First-principles data

With r²SCAN, we obtain for Ti₂Ta₂Ru₃Cu (R3m) a unit-cell edge length a of 4.391 angstrom, a c lattice constant of 21.58 angstrom, a density ρ of 11.40 g/cm³, a mean nearest-neighbour distance of 2.679 angstrom and a smallest interatomic separation of 2.667 angstrom. With TM, we obtain for the (100) facet of LaBi₃ (I4/mmm) (thickness t = 11.8 Å) a workfunction of 3.8 eV. Calculations on the (100) facet of Co₂Cu₅ (Immm) (thickness t = 4.9 Å) with MEAM (force field) yield a surface energy γ of 1.5 J m-2. With HISS, we obtain for Lu at the Y position (6-fold site) in Y₃RuO₇ (C222₁) (1 out of 12) (remark: not the ground state) a calculated largest gap near EF of 2.895 eV, a calculated occupied-unoccupied gap of 2.895 eV, a total spin magnetic moment of the cell of 12 μ_B and a largest atomic spin magnetic moment of 1.966 μ_B. With SOGGA11, we obtain for In at the Rh position in La₂IrRhP₂O₂ (P4̄m2) (1 out of 4) (remark: doubtful: it includes the strain energy of another functional's geometry) a ΔE_sub of 2.9 eV. Calculations on the (112̄0) facet of CaCu₂S₂ (P3̄m1) (thickness t = 11.5 Å) with r²SCAN yield an ionization energy of 4.0 eV. Calculations on F at the O position (6-fold site) in Li₃BiO₄ (P2/c) (dopant: F, 6.25%) with r²SCAN yield a total spin magnetic moment of the cell of 1 μ_B and a largest atomic spin magnetic moment of 0.250 μ_B. Calculations on the (11-20) surface of LaNiCu2 (R3m) (8.2 Å film) with HSE yield a N(E) within ~0.2 eV of EF of 0.472 states/eV per atom. With r²SCAN+rVV10, we obtain for WMo3P6As2 (Cm) (remark: doubtful: it includes the strain energy of another functional's geometry) a ΔEf of -0.5 eV atom⁻¹. Calculations on CaNiSi₃ (I4mm) with HSE12s yield a N(E) within ~0.2 eV of EF of 0.245 states/eV per atom. Calculations on In substituting for Ag in RhCo3PtAg (Cm) (1 in 6) with PET-OMat-S (machine-learned potential) yield a ΔE_sub of -0.7 eV. Calculations on SrAuZn (Pnma) with SOGGA yield a ΔEf of -0.5 eV atom⁻¹. With r²SCAN, we obtain for Zr at the Y position in YRhPtSi₂ (Cmme) (1 out of 6) a ΔE_sub of 1.1 eV. With r²SCAN+rVV10, we obtain for Mo at the vanadium position (site 1 of 4) in V₂O₃F₃ (P1) (1 out of 12) a total spin magnetic moment of the cell of 7 μ_B and a largest atomic spin magnetic moment of 0.771 μ_B. With HSE, we obtain for a neutral Sb self-interstitial in B₄P₃Sb (Amm2) (vs. pure elements, 64 atoms/cell) (remark: doubtful: it includes the strain energy of another functional's geometry) an energy of formation of 7.1 eV. Calculations on delafossite silver indium oxide (R3̄m) with SevenNet-l3i5 (machine-learned potential) yield an average volume per atom of 15 A^3/atom. When AgInO2 (R-3m) is measured, the volume is 14.63 Å³/atom (diffraction).